| Crystal | Space group | Method | B0 [GPa] | measured |
|---|---|---|---|---|
| Ag1 Ba8 F8 Li3 Na4 Te8 | Pmm2 | r²SCAN+rVV10 | 39 | - |
| ZrAl8C7 | R-3m | r²SCAN+rVV10 | 180 | - |
| ZnFe2O4 (zinc ferrite) | P21/m | r²SCAN+U | 119 | ZnFe2O4 (Fd-3m): bulk modulus = 174 GPa (powder, synchrotron X-ray diffraction in He or Ne) |
| Ta (tantalum) | Pnma | r²SCAN | 202 | Ta (phase not stated): bulk modulus = 194 GPa (isothermal, K' fixed at ultrasonic value, high-pressure X-ray diffraction) |
| spinel cobalt dioxide | - | r²SCAN | 114 | - |
| Ba2YTaO6 (barium yttrium tantalate) | Fm-3m | r²SCAN | 151 | bulk modulus = 157 GPa (powder, synchrotron X-ray diffraction in a diamond anvil cell) |
| PtReN2 | P63/mmc | GGA-PBEsol | 339 | - |
| Ge1 Ni3 Si5 | Imm2 | r²SCAN | 154 | - |
| Li2TiTaAl4 | P4/mmm | GGA-PBEsol | 80 | - |
| B1 Co1 Ta1 | Pnma | r²SCAN | 291 | - |
| Bi4 Hg1 Nb8 Ta18 | P4/mmm | r²SCAN | 58 | - |
| Au1 Ge15 Ta48 | P1 | r²SCAN | 212 | - |
| Li1 Mg14 Ni4 O20 Tc1 | P21/m | r²SCAN+U | 173 | - |
| Au1 Ni11 Sn4 Te8 | P63/mmc | DFT-LDA | 78 | - |
| In1 Ir1 P4 Si3 | P1 | r²SCAN | 119 | - |
| kieserite-type MgSeO4·H2O | - | GGA-PBEsol | 49 | - |